[r2SCAN] V2ZnN in P63/mmc, neutral N-on-Zn antisite, 32-atom cell: average outward movement of the atoms coordinating the defect site = -0.020 Å, maximum displacement of a host atom from its unrelaxed position = 0.090 Å
[HISS] orthorhombic CuPdMgO4 in Imma, Vac_Pd^{×} defect, simulation box of 28 atoms: calculated largest spacing between adjacent energy levels near the Fermi level = 2.157 eV, calculated energy separation between the highest filled and lowest empty states = 2.157 eV, cell spin magnetic moment = 8 μB, largest local magnetic moment (spin contribution) = 1.102 μB
[PBEsol] SrMgPt2Zn in I-4m2: incompressibility = 88 GPa
[HSEsol] orthorhombic AlSiP3 (100) in Pnma, 11.7 Å thick layer (remark: doubtful: the cells may differ in a second way, such as a distortion that only some of them made, so their differences needn't come from the stated change): ionization potential (IP) = 5.59 eV
[RPA@r²SCAN] hexagonal Mo3VN4 in P-6m2: formation energy = -0.53 eV per atom
[LDA] Ti2CrAg in P4/mmm (remark: doubtful: it includes the strain energy of another functional's geometry): formation energy = -0.03 eV per atom
[TM] cubic SnAuCu (110) in F-43m, 6.4 Å thick layer: calculated VBM–CBM gap = 0.00 eV
[r2SCAN] orthorhombic Ga4IrCa (001) in Pmma, 6.9 Å thick layer: average DOS within approximately ±0.2 eV of the Fermi level = 0.771 states/eV per atom
[PBEsol+D3] orthorhombic BiGaSn3In3 in Pmm2: average DOS within approximately ±0.4 eV of the Fermi level = 0.477 states/eV per atom
[HSE06] Fe2Co2Ni in I4mm, (100) surface, 3.7 Å film (remark: doubtful: it includes the strain energy of another functional's geometry): surface energy = 2.08 J/m^2
[HSE06] hexagonal NbZr3C2N2 in P-6m2, Vac_Zr^{×} defect (next to 3 C and 3 N), simulation box of 32 atoms: average DOS within approximately ±0.4 eV of the Fermi level = 0.232 states/eV per atom
[MACE-MPA-0 (machine-learned potential)] CaVAs2O8 in C2/m, (100) surface, 12.0 Å film: surface energy = 0.90 J/m^2
[r²SCAN+D3(BJ)] hexagonal TiTe2 in P63mc, nanosheet, 4-layer-thick film (remark: doubtful: the result may have an error that comes from the set-up or the analysis): work function Φ = 4.98 eV; vs experiment: TiTe2 (1T-CdI2 type, P-3m1): work function = 5.5 eV ((001) face, very-low-energy electron diffraction)
[PBEsol] orthorhombic HgAg2SiS4 in Pmn21: volume = 21.7 A^3/atom
[PBEsol] La2YScO6 in R3: longitudinal sound velocity vl (polycrystalline) = 5.839 km s⁻¹, transverse elastic wave velocity in the polycrystal = 2.891 km s⁻¹, θD from elastic constants = 393.1 K
[r2SCAN] tetragonal Pd3Se in I-4: formation energy = -0.17 eV per atom
[r2SCAN] orthorhombic Ir2LaSrGe4 in Amm2: formation energy = -0.77 eV per atom
[HSE06] monoclinic Al6CoRh2Ru3 in C2/m, Pd_Ru defect (site 1 of 2), substituted fraction x = 1/6: average DOS within approximately ±0.4 eV of the Fermi level = 0.177 states/eV per atom
[r²SCAN+SOC] Au12Cu3Zn in P4/mmm, In substituting for Au (site 3 of 5), 8.33% In: average DOS within approximately ±0.4 eV of the Fermi level = 0.295 states/eV per atom
[r2SCAN] tetragonal SnNiBaGe2 (100) in I4mm, 9.1 Å thick layer: calculated VBM–CBM gap = 0.00 eV
[HSE06] CsCr5S8 in C2/m, Se substituting for S (site 1 of 4), 1 in 16 (remark: not the ground state): calculated largest spacing between adjacent energy levels near the Fermi level = 1.548 eV, calculated energy separation between the highest filled and lowest empty states = 1.548 eV, cell spin magnetic moment = 30 μB, largest local magnetic moment (spin contribution) = 3.113 μB
[r2SCAN] rhombohedral Cr2NbHf2N5 in R3m, C_N defect (next to 3 Hf and 3 Nb), substituted fraction x = 1/20: lattice parameter a = 3.107 Å, cell parameter along the c axis = 37.61 Å, average of the 6 shortest interatomic distances from the doping site = 2.156 Å, relative variation of the volume per atom = 0.367 %
[HSE06] beta-Si3N4, Nb_Si defect, doped with 8.33% niobium (remark: doubtful: differences from other cells or methods may come from unequal k-meshes, smearings or other settings): largest local magnetic moment (spin contribution) = 0.469 μB
[v2-sregTM] monoclinic Al8Mo3 in C2/m, Au_Mo defect (11-fold site), substituted fraction x = 1/9: average DOS within approximately ±0.4 eV of the Fermi level = 0.280 states/eV per atom